DFT results

compound & symmetry & case & functional & remark & volume [Å³ per atom] & experiment \\
\hline
Mg2CdZnS4 & I-42m & -1.2% biaxial strain in the (001) plane & DFT-PBE & - & 22.8 & - \\
trigonal Te & P3121 & +1% biaxial strain in the (0001) plane & DFT-PBE & - & 35.5 & unstrained Te (P3121): volume 34.00 Å³/atom (diffraction) \\
Zn2SnGeO6 & R3 & -0.75% biaxial strain in the (10-10) plane & MACE-MPA-0+D3(BJ) (machine-learned potential) & - & 10.5 & - \\
SnGe3S2Se2 & Pm & - & rVV10 & - & 24.5 & - \\
HfZrTiN3 & Imm2, no. 44 & under uniaxial strain of -0.8% in the [100] direction & DFT-r2SCAN & - & 11.1 & - \\
CdZnTe2 & P3m1 & -2% uniaxial strain along [11-20] & rev-vdW-DF2 & - & 32.6 & - \\
cubic SrHfO3 & Pm-3m & - & LAK & - & 14.1 & - \\
BaYFe4O7 & P1, no. 1 & - & PBE+U & - & 14.4 & - \\
AgGaS2 (silver gallium sulfide) & Pmn21, no. 31 & - & DFT-PBEsol & - & 21.5 & AgGaS2 (I-42d): volume 21.30 Å³/atom (diffraction) \\
zinc-blende SiGe & F-43m, no. 216 & under uniaxial strain of -1% in the [111] direction & optB86b-vdW & - & 21.4 & - \\
HfZr3V2 & Fd-3m, no. 227 & - & DFT-PBE & - & 19.7 & - \\
Ti6AlSiC4 & P-6m2 & - & PET-MAD-S 1.6 (machine-learned potential) & - & 12.4 & - \\
ZrTiTa2Si2 & Amm2, no. 38 & at 6 GPa & DFT-r2SCAN & - & 16.3 & - \\
Li2TiF6 & P42/mnm & -1.5% biaxial strain in the (001) plane & PET-MAD-S 1.6 (machine-learned potential) & - & 10.3 & unstrained Li2TiF6 (P42/mnm): volume 10.64 Å³/atom (diffraction) \\
Ir3VO6 & R3 & - & CHGNet 0.3.0 (machine-learned potential) & - & 10.9 & - \\
Li7NbO6 & R3, no. 146 & +1% (0001) biaxial strain & PET-OMat-S (machine-learned potential) & - & 9.6 & - \\
BiVO4 (bismuth vanadate) & P-4m2, no. 115 & at 10 GPa & WC & doubtful: it relaxed to a cell whose proportions differ from the given one's by over 8% & 10.7 & BiVO4 (Pbcn) at ambient pressure: volume 13.51 Å³/atom (diffraction) \\
Mg2BrCl3 & C2/m, no. 12 & - & PBE+D3(BJ) & - & 23.4 & - \\
Ti4CN3 & R-3m, no. 166 & -4.5% (0001) biaxial strain & GFN1-xTB (tight binding) & - & 8.9 & - \\
BaO2 (barium peroxide) & Pnma, no. 62 & at 3 GPa & PET-MAD-S 1.6 (machine-learned potential) & - & 15.9 & BaO2 (I4/mmm) at ambient pressure: volume 16.52 Å³/atom (diffraction) \\
beta-tin nitride & - & initial space group P63/m & MACE-MPA-0 (machine-learned potential) & - & 17.1 & - \\
Hg4SeTe3 & R3m, no. 160 & - & DFT-PBEsol & - & 33.2 & - \\
NaCsGeCl6 & F-43m, no. 216 & - & DFT-PBEsol & - & 29.5 & - \\
InTe (indium monotelluride) & R3m, no. 160 & - & PET-OMAD-S+D3(BJ) (machine-learned potential) & - & 32.7 & InTe (Fm-3m): volume 29.22 Å³/atom (diffraction) \\